Simulation summary

| formula | symmetry | case | expt. | theory | remark | result |
|---|---|---|---|---|---|---|
| Al₂NP | P6̄m2, #187 | - | - | PET-MAD-S 1.6+D3(BJ) (machine-learned potential) | - | formation energy per atom 0.0 eV per atom |
| KInP2S7 | C2 | - | - | optB88-vdW | - | formation energy per atom -0.8 eV per atom |
| SnSiO4 | I41md | - | - | MACE-MPA-0 (machine-learned potential) | - | wavenumber of the lowest-lying optical phonon at the Brillouin zone centre (negative if imaginary) -69.19 1/cm |
| HgZnSTe | R3m, #160 | external pressure of 8 GPa | - | DFT-PBE | - | (V − V0)/V0 -11.82 % |
| Cs₂FI | R3̄m, #166 | - | - | DFT-PBE | - | calculated minimum direct energy gap 3.577 eV |
| HfB₂ | P6/mmm, #191 | in the AlB₂ lattice | - | DFT-r2SCAN | without LO-TO splitting | maximum zone-center phonon frequency (no LO-TO splitting) 991 1/cm |
| beta-Si₃N₄ | - | - | - | DFT (LDA) | - | relative energy E_rel (reference: P31c structure) -2.45 meV per atom |
| PbCdSe2 | P3m1 | - | - | vdW-DF-cx | doubtful | hole effective mass (harmonic mean over directions) 0.603 m₀ |
| PtNiGeSi | P2₁/m, #11 | uniaxial strain ε = +1% along [100] | - | MACE-MPA-0 (machine-learned potential) | - | E(ε) − E(0) 0.615 meV per atom; uniaxial stress (tension positive) 1.333 GPa |
| B3 ZnO | - | (111) plane strained biaxially by +1.5% | unstrained ZnO (P63mc): highest zone-centre phonon 551.7 cm⁻¹ (single crystal, 10 K, inelastic neutron scattering) | DFT-PBEsol | without LO-TO splitting | maximum zone-center phonon frequency (no LO-TO splitting) 371 1/cm |
| Ge4SSeTe2 | Pm | - | - | rSCAN | - | electron band mass 0.22 m₀ |
| Sn2PbSiO8 | I-4m2 | - | - | DFT-PBEsol | - | formation energy per atom -1.6 eV per atom |
| HfTiN2 | C2/m | C2/m order | - | DFT (LDA) | doubtful: it includes the strain energy of another functional's geometry | formation energy per atom -2.1 eV per atom |
| PbSnO₂ | - | nanosheet | - | DFT-PBEsol | - | calculated minimum direct energy gap 2.558 eV |
| Rb₃Bi | Fm3̄m, #225 | external pressure of 2 GPa | - | DFT-PBE | - | hole effective mass (harmonic mean over directions) 0.742 m₀ |
| InScO₃ | P6₃/mmc, #194 | - | - | DFT (LDA) | - | lattice constant a 3.404 Å; unit-cell parameter c 12.40 Å; volumetric mass density 5.547 g/cm3; average nearest-neighbor distance ⟨dNN⟩ 2.064 Å |